Computed values

Task: estimate the DFT-r2SCAN result for Cs2LiCrBr6 in P-3m1.
Answer: volume 31.9 Å³/atom

Q: What does DFT-PBEsol give for BaSrHg4 in F-43m?
A: The volume is 28.0 Å³/atom.

Task: estimate the DFT-r2SCAN result for Cu2CdGeS2Se2 in Fmm2.
Answer: volume 21.4 Å³/atom

Task: estimate the PET-MAD-S 1.6 (machine-learned potential) result for SrWGaO5 in C2/c.
Answer: volume 13.5 Å³/atom

Q: What does DFT-PBEsol give for Ti2VSi2Ge in Cmmm?
A: The volume is 14.0 Å³/atom.

Experiment gives TiSi2 (Fddd) a volume of 14.14 Å³/atom (diffraction).
Task: estimate the PET-MAD-S 1.6 (machine-learned potential) result for C54 TiSi2 in Fddd.
Answer: volume 13.9 Å³/atom

Q: What does DFT-PBEsol give for Au3SnSb2 in I4/mmm?
A: The volume is 22.7 Å³/atom.

When KTaO3 (Pm-3m) is measured, the volume is 12.69 Å³/atom (298 K, diffraction).
Q: What does DFT-PBEsol give for KTaO3 in Amm2?
A: The volume is 12.7 Å³/atom.

Task: estimate the rVV10 result for Nb3ReSe8 in Cm.
Answer: volume 22.2 Å³/atom

Q: What does PET-OMAD-S (machine-learned potential) give for Mg4PdAu2 in R-3m?
A: The volume is 18.4 Å³/atom.

Task: estimate the DFT-PBEsol result for Mg3Ir2PdIn3 in P-62m.
Answer: volume 17.7 Å³/atom

Task: estimate the DFT-r2SCAN result for Sc2N in P6_3mc.
Answer: volume 16.1 Å³/atom

Q: What does MACE-MPA-0 (machine-learned potential) give for HfRuNiSi2 in I-4m2?
A: The volume is 14.6 Å³/atom.

Task: estimate the rev-vdW-DF2 result for ZrTi2Te6 in P-31m.
Answer: volume 28.0 Å³/atom

Task: estimate the DFT-PBEsol result for Ti3MoGe8 in Pm.
Answer: volume 16.2 Å³/atom

Task: estimate the PET-OMat-S (machine-learned potential) result for Co2Cu5 in C2/m.
Answer: volume 11.5 Å³/atom

Q: What does SCAN+rVV10 give for MgZnSiGeP4 in I-4?
A: The volume is 20.2 Å³/atom.

Q: What does EAM (force field) give for Pd4Au3 in C2/m?
A: The volume is 15.7 Å³/atom.

Q: What does DFT-HSE06 give for BaPbHf2O6 in Fm-3m?
A: The volume is 14.3 Å³/atom.

Q: What does DFT-r2SCAN give for YCo2Ga2 in I4/mmm?
A: The volume is 15.9 Å³/atom.

Q: What does PET-OMAD-S (machine-learned potential) give for Y3Sn7 in Cmmm?
A: The volume is 25.1 Å³/atom.

Q: What does DFT-PBEsol give for W2CoPt5 in Amm2?
A: The volume is 14.5 Å³/atom.

Q: What does DFT-PBEsol give for Mn2Fe3Co2 in C2/m?
A: The volume is 10.8 Å³/atom.

In experiments on ZrGeO4 (I41/a), the volume is 10.41 Å³/atom (diffraction).
Q: What does rigid-ion Morse (force field) give for ZrGeO4 in I4_1/amd?
A: The volume is 11.8 Å³/atom.